DFT results

We ran DFT-r2SCAN on NbW (Cmme) and found that its N(E) within ~0.2 eV of E_F is 0.641 states/eV per atom.
We ran LAK on Ruddlesden-Popper Sr2MnO4 (+2% uniaxial strain along [110]) and found that its magnetization M is 0.00 μB/atom.
When tetragonal La2ScFeO6 (P4/mmm, tetragonal) (at 6 GPa) is calculated with DFT (LDA), the N(E) within ~0.2 eV of E_F is 0.395 states/eV per atom and the spin polarization near the Fermi level is -78.46 %.
When Ga2AlAsSb2 (Imm2) (-1% biaxial strain in the (001) plane) is calculated with DFT (LDA) (remark: doubtful: the gap is so narrow that the bands may be crossed or inverted), the calculated smallest direct gap is 0.103 eV.
When trigonal Au3Ag2Cu2Al2 (P3m1, trigonal) is calculated with MACE-MPA-0 (machine-learned potential), the min. optical phonon freq. at Γ (imag. as negative) is 32.13 cm-1.
When rhombohedral Ag2Cu2Al (R3m, rhombohedral) is calculated with rSCAN (remark: doubtful: the k-mesh, or the interpolation on it, may be too coarse), the N(E) within ~0.2 eV of E_F is 0.256 states/eV per atom.
When monoclinic HfSnS4 (Pc, monoclinic) is calculated with TPSS, the calculated smallest direct gap is 0.531 eV.
When Si2CGe (P3m1) is calculated with GFN1-xTB (tight binding), the N(E) within ~0.4 eV of E_F is 0.112 states/eV per atom.
We ran DFT-PBEsol on rhombohedral Cu2Se (R-3m, rhombohedral) (remark: without LO-TO splitting) and found that its maximum zone-center phonon frequency (no LO-TO splitting) is 324 cm-1.
When hexagonal CdO (P6_3/mmc, hexagonal) is calculated with DFT-PBEsol, the elastic stiffness c44 is 12.29 GPa.
When tetragonal AlCu (P4/mmm, tetragonal) (+1.5% biaxial strain in the (001) plane) is calculated with DFT-PBEsol, the unit cell dimension a is 2.860 angstrom, the c is 3.224 angstrom, the density ρ is 5.699 g cm⁻³, the average nearest-neighbor distance is 2.586 angstrom, the minimum first-shell distance around Cu is 2.586 angstrom and the longest Cu bond length in the first coordination shell is 2.860 angstrom. In the lab, unstrained AlCu (body-centered orthorhombic) shows a density of 5.13 g/cm³.
We ran PET-MAD-S 1.6 (machine-learned potential) on tetragonal Cu2ZnTiSe4 (I-42m, tetragonal) and found that its elastic stiffness c44 is 23.95 GPa, its Poisson's ratio (Voigt–Reuss–Hill average) is 0.377, its polycrystalline P-wave velocity is 4.177 km/s, its v_t (polycrystal) is 1.859 km/s and its Debye temperature Θ_D from the average sound velocity is 223.1 K.
We ran PET-MAD-S 1.6 (machine-learned potential) on tetragonal YLuN2 (P4/mmm, tetragonal) and found that its volume per atom is 14.0 Å3/atom.
When rhombohedral InGaAsSb (R3m, rhombohedral) is calculated with PET-OMAD-S (machine-learned potential), the volume per atom is 28.4 Å3/atom.
We ran DFT-PBEsol on hexagonal CeNiSn (P6_3/mmc, hexagonal) and found that its volume per atom is 21.1 Å3/atom. In experiments on CeNiSn (Pnma), the volume is 21.77 Å³/atom (diffraction).
When trigonal In3GaSe3S (P3m1, trigonal) (+0.75% biaxial strain in the (0001) plane) is calculated with PBE+D3(BJ), the volume per atom is 27.7 Å3/atom.
When rhombohedral In2Al2O3S3 (R3, rhombohedral) is calculated with MACE-MPA-0 (machine-learned potential) (remark: without LO-TO splitting), the maximum zone-center phonon frequency (no LO-TO splitting) is 519 cm-1.
When rhombohedral Sn4S3Te (R-3m, rhombohedral) is calculated with DFT (LDA) (remark: doubtful: it includes the strain energy of another functional's geometry), the enthalpy of formation is -0.43 eV atom⁻¹.
We ran PET-MAD-S 1.6 (machine-learned potential) on wurtzite CdTe (P6_3mc, hexagonal) and found that its volume per atom is 35.2 Å3/atom. Experiment gives CdTe (F-43m) a volume of 34.01 Å³/atom (diffraction).
We ran DFT-PBEsol on rhombohedral Zn3InAlO6 (R3m, rhombohedral) and found that its volume per atom is 11.4 Å3/atom.
We ran WC on an ultrathin sheet of AuCl and found that its directionally averaged hole effective mass (harmonic mean) is 0.548 m₀.
When tetragonal BaSrRuO4 (I4mm, tetragonal) (-1.5% biaxial strain in the (001) plane) is calculated with LAK, the N(E) within ~0.2 eV of E_F is 0.473 states/eV per atom.
When B1 HfN is calculated with DFT-PBEsol, the N(E) within ~0.2 eV of E_F is 0.301 states/eV per atom and the mean Fermi speed is 10.95 10⁵ m/s.
We ran r2SCAN+rVV10 on monoclinic HfTiCl8 (P2, monoclinic) (+3% uniaxial strain along [001], other dimensions held) and found that its calculated smallest direct gap is 2.700 eV.